First-principles data

Formula, Symmetry, Method, Remark, Result, measured
LaTeBr, Pmmn, r2SCAN+rVV10, -, ρ_calc 4.90 g/cm^3; signed distance to the hull of all other phases (positive above) 112 meV per atom; cohesive energy (E_coh) 4.71 eV per atom, -
WSeBr3, C2/m, r2SCAN+rVV10, -, ΔHf -0.6 eV per atom, -
Ti3V2Si3, P63/mcm, DFT (r2SCAN), -, ρ_calc 4.81 g/cm^3, -
PtAlSn, F-43m, "the learned potential PET-MAD, at its own relaxed structure and not DFT's", -, mean atomic volume of the MLFF-optimized structure 19.50 A^3/atom; MLIP formation energy (MLIP-relaxed structures) -0.706 eV per atom; ΔE_MLIP vs. competing phases (all phases MLIP-relaxed) 37 meV per atom, -
TaNS, P63mc, r2SCAN+rVV10, -, ΔHf -1.1 eV per atom, -
WS2, P-3m1, DFT (PBE), -, mean atomic volume 21 A^3/atom, WS2 (R3m): volume = 17.74 Å³/atom (diffraction)
ferruccite (NaBF4), Cmcm, "r2SCAN, quasi-harmonic to first order", -, average linear CTE at room temperature (r2SCAN) 48.8 ppm/°C; r2SCAN Grüneisen parameter γ at room temperature 1.54, "linear thermal expansion coefficient = 84.3 10⁻⁶/K (293 to 513 K, synchrotron powder XRD)"
CaAuSb, P63mc, DFT (r2SCAN), -, net magnetization 0.0 μ_B/atom, -
Ta4Mo7B8, Immm, DFT (PBE), -, mean atomic volume 12 A^3/atom, -
Yb3Mg3GaAl2, P-62m, DFT (r2SCAN), -, net magnetization 0.0 μ_B/atom, -
NaSmB4O8, P21212, r2SCAN+rVV10, -, shear modulus G 38 GPa; elastic modulus (E) 98 GPa, -
Rb2PdSb2, Cmcm, r2SCAN+rVV10, -, ΔHf -0.6 eV per atom, -
BaLu2NiO5, Immm, DFT (r2SCAN), -, computed Eg 2.2 eV, -
cobalt chromate, I-4, DFT (PBE), -, mean atomic volume 21 A^3/atom, CoCrO4 (Cmcm): volume = 11.92 Å³/atom (diffraction)
TaRe3, Pm-3n, DFT (PBE), -, mean atomic volume 16 A^3/atom, -
KFe3SiO7, P3, DFT (r2SCAN), -, ρ_calc 3.85 g/cm^3; signed distance to the hull of all other phases (positive above) 14 meV per atom; cohesive energy (E_coh) 5.36 eV per atom, -
GdZnAlGe2, P3m1, DFT (r2SCAN), -, ρ_calc 6.33 g/cm^3; signed distance to the hull of all other phases (positive above) -34 meV per atom; cohesive energy (E_coh) 3.87 eV per atom; DOS at the Fermi level 0.13 per eV per atom, -
LiPrNiSn, F-43m, DFT (r2SCAN), 4f levels left out, computed Eg 0.6 eV, -
EuB2OF6, P1, DFT (r2SCAN), -, ΔHf -3.3 eV per atom, -
Rb4V2O7, C2/m, DFT (r2SCAN), -, mean atomic volume 20 A^3/atom, -
alpha-quartz silica, P3121, DFT (PBE), -, mean atomic volume 13 A^3/atom, volume = 12.56 Å³/atom (diffraction)
CsPb, P42/nmc, DFT (r2SCAN), -, mean atomic volume 51 A^3/atom, -
MnPdGa, P63/mmc, DFT (r2SCAN), -, largest atom-resolved magnetic moment 4.02 μB; spontaneous magnetization 1.05 T; magnitude of the spin polarization at the Fermi level 1 %; magnetic energy difference ΔE = E_other − EFM (lowest-energy other order) 21 meV per magnetic atom, -
CaNi2Si2, I4/mmm, r2SCAN+rVV10, -, mean atomic volume 15 A^3/atom, -